PBEsol predicts that Sr₃Fe₂O₄Br₂ in I4/mmm, no. 139 has a mean atomic volume of 17.0 Å³/atom.

r2SCAN predicts that SrNiS₂O in Cmcm, no. 63 has a mean atomic volume of 17.1 Å³/atom.

r2SCAN+rVV10 predicts that C₂Cl₄N₃P in Cmcm, no. 63 (P = 1 GPa) has a mean atomic volume of 17.9 Å³/atom.

r2SCAN predicts that UCu₂Si₂ in I4/mmm, no. 139 has a mean atomic volume of 15.9 Å³/atom. In the lab, it shows a volume of 15.75 Å³/atom (diffraction).

HSE06 predicts that Eu2Zn2GeSn in P-6m2 (remark: doubtful: it relaxed to a cell whose proportions differ from the given one's by over 8%) has a mean atomic volume of 25.8 Å³/atom.

rVV10 gives Ni₅GaSe₂ in I4/mmm, no. 139 ((001) plane strained biaxially by -2%) a mean atomic volume of 14.9 Å³/atom.

r2SCAN gives Fe₁₃Ni in Amm2, no. 38 ((100) plane strained biaxially by +0.75%) (remark: doubtful: it relaxed to a cell whose proportions differ from the given one's by over 8%) a mean atomic volume of 12.2 Å³/atom.

PET-OMat-S (machine-learned potential) gives MnOsSi₂ in P2₁, no. 4 a mean atomic volume of 12.7 Å³/atom.

N12 gives AuIn3P2Te2 in P-4m2 a mean atomic volume of 28.7 Å³/atom.

PBEsol gives Ag4InGaAl2S8 in Amm2 a mean atomic volume of 21.4 Å³/atom.

HSEsol predicts that Ti₂Ni₄CdGa in P4/mmm, no. 123 has a mean atomic volume of 12.8 Å³/atom.

PBEsol predicts that A15 V₃Au in Pm3̄n, no. 223 has a mean atomic volume of 13.9 Å³/atom. Experimentally, V3Au (Pm-3m) has a volume of 15.57 Å³/atom (diffraction).